* Sr4 Te3 (space group R-3m, #166): vdW-DF-cx (remark: doubtful: it includes the strain energy of another functional's geometry) energy of formation -1.54 eV/atom
* Ag8 Ga1 Zn2 (space group C2/m, #12): DFT-LDA (remark: doubtful: it includes the strain energy of another functional's geometry) energy of formation -0.03 eV/atom
* MoNiCu2 (space group P4mm): HSE06 hybrid DFT (remark: doubtful: it includes the strain energy of another functional's geometry) energy of formation 0.16 eV/atom
* Pb1 Pd1 Yb1 (space group P-62m, #189): PET-OMat-S (machine-learned potential) energy of formation -0.70 eV/atom
* Co2IrCu3Al3 (space group Fmm2): MS1 (remark: doubtful: it includes the strain energy of another functional's geometry) energy of formation -0.31 eV/atom
* Ti2TaAlIr4Co8 (space group Fmm2): GAM (remark: doubtful: it includes the strain energy of another functional's geometry) energy of formation -0.20 eV/atom
* P4 S1 Sc8 Se3 (space group Fmm2, #42): r2SCAN meta-GGA energy of formation -1.89 eV/atom
* TiSn4S7Se3 (space group P3m1): MACE-MPA-0+D3(BJ) (machine-learned potential) energy of formation -0.65 eV/atom
* Cl1 Li1 (space group F-43m, #216): DFT (PBEsol) energy of formation -1.87 eV/atom; vs observed: Cl1 Li1 (Fm-3m): formation enthalpy -2.117 eV/atom (compiled standard enthalpy)
* Ag1 Cu1 La2 (space group P4/mmm, #123): HSE06 hybrid DFT (remark: doubtful: it includes the strain energy of another functional's geometry) energy of formation -0.21 eV/atom
* Ba1 Pt3 (space group R-3m, #166): optPBE-vdW (remark: doubtful: it includes the strain energy of another functional's geometry) energy of formation -0.65 eV/atom
* Ru7 Ta3 Ti2 (space group P-3m1, #164): PET-OMat-S (machine-learned potential) energy of formation -0.17 eV/atom
* Ag4 Br1 Cl2 I1 (space group I-4, #82): PBEsol+D3(BJ) (remark: doubtful: it relaxed to a cell whose proportions differ from the given one's by over 8%) energy of formation -0.37 eV/atom
* Ir1 Pt2 S6 (space group C2/m, #12), two-dimensional crystal, 1 ML: HSE06+D3(BJ) (remark: doubtful: it includes the strain energy of another functional's geometry) energy of formation -0.29 eV/atom
* Bi1 Pt1 Sb1 (space group P2$_1$3, #198): DFT (PBEsol) energy of formation -0.36 eV/atom
* Br6 Ge1 Pb2 (space group P-31m, #162): rev-vdW-DF2 energy of formation -1.02 eV/atom
* Cl6 In1 Ti1 Tl2 (space group R-3, #148): DFT (PBEsol) energy of formation -1.22 eV/atom
* Rh1 Ru1 Sn1 Zn1 (space group F-43m, #216): HSE06 hybrid DFT (remark: doubtful: it includes the strain energy of another functional's geometry) energy of formation -0.49 eV/atom
* Ru6CoRhAl8 (space group Cmmm): BEEF-vdW energy of formation -0.73 eV/atom
* Mg1 Pd1 Rh1 Zn1 (space group F-43m, #216): PET-OMAD-S (machine-learned potential) energy of formation -0.56 eV/atom
* Mg4Ag5AuInHg (space group P2/m): DFT (PBEsol) energy of formation -0.24 eV/atom
* CaMgIn (space group P4/nmm): r2SCAN meta-GGA energy of formation -0.42 eV/atom
* Cd1 Cs1 Cu1 Se2 (space group Cmme, #67): r2SCAN+rVV10 energy of formation -0.82 eV/atom
* Ba2In3Bi2 (space group C2/m): HSE06 hybrid DFT (remark: doubtful: it includes the strain energy of another functional's geometry) energy of formation -0.56 eV/atom
* Cl2 I1 K3 (space group P-3m1, #164): MACE-MPA-0+D3(BJ) (machine-learned potential) energy of formation -2.04 eV/atom
* Ag3 Au3 Ga1 (space group P6$_3$/m, #176): DFT (PBEsol) energy of formation -0.07 eV/atom
* MoOBrCl3 (space group P1): DFT-LDA (remark: doubtful: it includes the strain energy of another functional's geometry) energy of formation -1.41 eV/atom
* Sc3Sb2S (space group P-3m1): r2SCAN+SOC (remark: doubtful: it includes the strain energy of another functional's geometry) energy of formation -1.42 eV/atom
* Al1 Hf2 (space group I4/mcm, #140): MS-PBEl (remark: doubtful: it includes the strain energy of another functional's geometry) energy of formation -0.25 eV/atom
* TaNO (space group I41md): r2SCAN meta-GGA energy of formation -2.10 eV/atom
* Sn1 Te4 Zr1 (space group P2/m, #10), two-dimensional crystal, 1 ML: r2SCAN+D3(BJ) energy of formation -0.47 eV/atom
* Co3 Fe4 Ni2 Pt1 (space group Amm2, #38): r2SCAN meta-GGA (remark: doubtful: it includes the strain energy of another functional's geometry) energy of formation -0.08 eV/atom